Calculated properties

Task: estimate the PET-OMAD-S (machine-learned potential) result for Al4NPAs2 (space group R3m, rhombohedral).
Answer: enthalpy of formation -0.44 eV atom⁻¹

Task: estimate the PBE result for In3Ga3WO12 (space group R3).
Answer: enthalpy of formation -1.73 eV atom⁻¹

Task: estimate the PBE+D3(BJ)-ATM result for TlGaSSe (space group P3m1, trigonal).
Answer: enthalpy of formation -0.35 eV atom⁻¹

Q: What does PBE+D3(BJ) give for LiAsNF (space group R3m, rhombohedral)?
A: The enthalpy of formation is -1.16 eV atom⁻¹.

Q: What does LAK give for Mg2Co3Pt3C2 (space group P-4m2, tetragonal) (remark: doubtful: it includes the strain energy of another functional's geometry)?
A: The enthalpy of formation is -0.06 eV atom⁻¹.

Q: What does SCAN give for Ba3P2As4I4 (space group P3m1) (remark: doubtful: it includes the strain energy of another functional's geometry)?
A: The enthalpy of formation is -0.55 eV atom⁻¹.

Task: estimate the MACE-MPA-0 (machine-learned potential) result for TiMoAl2 (space group Pmmm, orthorhombic).
Answer: enthalpy of formation -0.32 eV atom⁻¹

Task: estimate the PBE+U result for EuSi4O9 (space group P-6c2).
Answer: enthalpy of formation -3.26 eV atom⁻¹

Q: What does PBE give for TlAlPAs (space group R3m)?
A: The enthalpy of formation is -0.13 eV atom⁻¹.

Q: What does PBE give for NaBiS2 (space group Fdd2, orthorhombic)?
A: The enthalpy of formation is -0.73 eV atom⁻¹.

Q: What does PET-MAD-S 1.6 (machine-learned potential) give for Li2PbIn (space group I4/mmm, tetragonal)?
A: The enthalpy of formation is -0.33 eV atom⁻¹.

Q: What does PET-OMat-S (machine-learned potential) give for BaSi (space group Cmcm, orthorhombic)?
A: The enthalpy of formation is -0.43 eV atom⁻¹.
As measured, it has a formation enthalpy of -100.2 kJ/mol (powder, Knudsen effusion vapour pressures).

Task: estimate the r2SCAN result for SbP4TaO10 (space group Pc).
Answer: enthalpy of formation -1.79 eV atom⁻¹

Task: estimate the PET-MAD-S 1.6 (machine-learned potential) result for ordered Ga0.5Al0.5Sb (space group Cm, monoclinic).
Answer: enthalpy of formation -0.24 eV atom⁻¹

Task: estimate the r2SCAN result for SnGeSb2TeSe4 (space group Cm, monoclinic).
Answer: enthalpy of formation -0.21 eV atom⁻¹

Q: What does PET-OMat-S (machine-learned potential) give for LaFe5 (space group P6/mmm, hexagonal)?
A: The enthalpy of formation is 0.06 eV atom⁻¹.